First-principles data

According to r²SCAN+rVV10, YCuSi2 (No. 63) has a volume of 17 Å³/atom.
At the r²SCAN+U level, W2O5 (Pba2) shows a volume of 12 Å³/atom.
According to r2SCAN meta-GGA, PbNb2O6 (No. 15) has a volume of 13 Å³/atom. Measurements on PbNb2O6 (R3m) find a volume of 13.62 Å³/atom (diffraction).
According to r²SCAN+U, Ag4Ni3O8 (No. 12) has a volume of 12 Å³/atom.